Simulation summary

compound & space group & observed & method & result \\
\hline
A15 V3Sn & - & a = 4.97 Å (diffraction) & DFT (PBEsol) & unit cell dimension a 4.900 Å \\
BeSO4 & I-4 & a = 4.49, c = 6.9 Å (diffraction) & HSEsol & unit cell dimension a 4.515 Å; lattice parameter c 6.884 Å \\
Zr2Ag & I4/mmm & a = 3.246, c = 12.004 Å (diffraction) & vdW-DF3-opt2 & unit cell dimension a 3.232 Å; lattice parameter c 12.013 Å \\
Li3Al2 & R-3m & a = 4.508, c = 14.259 Å & MS2 & unit cell dimension a 4.436 Å; lattice parameter c 14.003 Å \\